First-principles data

Q: What does PBE give for GeSi2O6 (space group C222) (remark: doubtful: it includes the strain energy of another functional's geometry)?
A: The formation energy is -2.16 eV/atom.

Task: estimate the HSE06@PBE result for the (100) surface plane of Ga2PAs (space group P-4m2, no. 115) (5.9-Å-thick slab).
Answer: ionization potential 5.48 eV

Q: What does HSE06@PBE give for the (11-20) surface plane of BAlAsBi (space group R3m, no. 160) (3.9-Å-thick slab)?
A: The theoretical smallest direct gap is 1.902 eV.

Q: What does PBE+D3(BJ) give for HfTiBrCl7 (space group P1, no. 1) (remark: doubtful)?
A: The hole mass (harmonic mean over directions) is 1.921 m_e.

Q: What does PBE give for a neutral Al interstitial in Al3As2Sb (space group I-4m2) (30-atom cell, from the pure elements) (remark: doubtful: it includes the strain energy of another functional's geometry)?
A: The formation energy is 2.58 eV.

Task: estimate the PBEsol result for the (0001) surface plane of C40 NbSi2 (space group P6_222, no. 180) (8.8-Å-thick slab).
Answer: surface energy 2.50 J/m2

Task: estimate the PBEsol result for CoAg (space group P-6m2, no. 187).
Answer: lattice constant a 2.669 Å, lattice constant c 4.470 Å, density 10.05 g/cm³, mean distance to the nearest neighbour 2.669 Å and shortest distance between two atoms 2.669 Å

Q: What does PBE give for the (110) surface plane of NaCl (6.0-Å-thick slab)?
A: The ionization potential is 6.09 eV.
Experimentally, NaCl (Fm-3m) has an ionisation energy of 9 eV.

Q: What does PBE give for the (11-20) surface of Mg3SSeTe (space group P3m1) (8.6 Å film)?
A: The surface energy is 0.34 J/m2.

Task: estimate the PBE result for the Bi(Ge) defect in wurtzite SiGe (space group P6_3mc, no. 186) (site fraction 1/24).
Answer: lattice constant a 3.973 Å, lattice constant c 6.513 Å, mean distance from the doped site to its 4 nearest neighbours 2.680 Å and change in volume per atom 1.616 %

Task: estimate the PBE result for the (110) surface of rock-salt PbSe (space group Fm-3m) (11.0 Å film).
Answer: ionization potential 4.48 eV

Q: What does PBE+D3(BJ) give for P substituting for Se (site 1 of 4) in NbW2MoSe8 (space group Imm2) (12.5% P) (remark: doubtful)?
A: The density of states within about 0.4 eV of the Fermi level is 0.446 states/eV per atom.

Task: estimate the HSE06@PBE result for HfSn2SSe5 (space group Cm, no. 8).
Answer: theoretical smallest direct gap 1.256 eV

Q: What does PBE+D3(BJ) give for a sheet of TaNbS4 (space group Cm, no. 8) (1L nanosheet)?
A: The work function is 5.97 eV.

Q: What does LDA give for a sheet of FeCoSeTe (space group Pmm2, no. 25) (3 layers thick) (remark: doubtful)?
A: The work function is 4.06 eV.

Q: What does PBE give for the (11-20) surface of PbSiGe2 (space group R3m) (8.5 Å film)?
A: The surface energy is 0.59 J/m2.

Q: What does PBE give for the (001) surface plane of MnP-type PdGe (space group Pnma, no. 62) (12.4-Å-thick slab)?
A: The work function is 4.45 eV.

Q: What does PBEsol+D3 give for the (100) surface of InGaAlAs3 (space group Imm2) (4.1 Å film)?
A: The ionization potential is 5.20 eV.

Task: estimate the PBE result for the neutral V(Hf) defect (site 1 of 2) in Hf4ZrC5 (space group R-3m, no. 166) (periodic cell with 30 atoms).
Answer: density of states within about 0.4 eV of the Fermi level 0.324 states/eV per atom

Task: estimate the PBE result for the (001) surface plane of stishovite (SiO2) (space group P4_2/mnm, no. 136) (8.1-Å-thick slab).
Answer: surface energy 2.47 J/m2
In the lab, SiO2 (phase not stated) shows a mean surface energy of 0.287 J/m² (surface free energy in vacuo).

Task: estimate the LDA result for a sheet of NbSSe (space group P63mc) (1 layer) (remark: doubtful: it includes the strain energy of another functional's geometry).
Answer: cleavage energy 0.33 J/m2

Task: estimate the PBE result for WPt3 (space group I4/mmm, no. 139).
Answer: theoretical band gap 0.00 eV

Q: What does r2SCAN give for HfTiSi2 (space group P2_1/m, no. 11) (remark: doubtful: it includes the strain energy of another functional's geometry)?
A: The formation energy is -0.80 eV/atom.

Task: estimate the WC result for a sheet of 2H-TaS2 (4 layers thick).
Answer: work function 5.98 eV
Experimentally, TaS2 (P63/mmc) has a work function of 5.6 eV.

Q: What does PBEsol give for the (001) surface of monoclinic ZrO2 (space group P21/c) (8.0 Å film)?
A: The ionization potential is 7.16 eV.

Task: estimate the PBEsol result for the neutral Hf(Si) defect (site 2 of 2) in HfZrSi2O8 (space group I-4m2, no. 119) (36-atom supercell, elemental reference states) (remark: doubtful: it includes the strain energy of another functional's geometry).
Answer: formation energy 0.15 eV

Q: What does bond-order (force field) give for the (11-20) surface plane of 2H-GaAs (10.2-Å-thick slab)?
A: The surface energy is 1.08 J/m2.
In experiments on GaAs (F-43m), the surface energy is 0.76 J/m² (single crystal, (110) face, double cantilever beam).

Q: What does LDA give for TaNbS2Se2 (space group P3m1) (remark: doubtful)?
A: The density of states within about 0.4 eV of the Fermi level is 0.673 states/eV per atom.

Task: estimate the LDA result for the (100) surface plane of Co2ZrSi2 (space group I4/mmm, no. 139) (7.4-Å-thick slab).
Answer: density of states within about 0.2 eV of the Fermi level 0.987 states/eV per atom

Task: estimate the LAK result for EuVSe4 (space group I4_1/amd, no. 141) (remark: doubtful).
Answer: density of states within about 0.4 eV of the Fermi level 0.681 states/eV per atom and spin polarisation near the Fermi level 85.00 %

Q: What does PBE give for the (11-20) surface plane of Y2Ni2BiSb (space group R3m, no. 160) (6.8-Å-thick slab)?
A: The surface energy is 1.16 J/m2.

Q: What does PET-OMAD-S (machine-learned potential) give for HfZrN2 (space group Pmmn, no. 59)?
A: The shear modulus (Hill average) is 148.3 GPa and the Young's modulus (Hill average) is 367.6 GPa.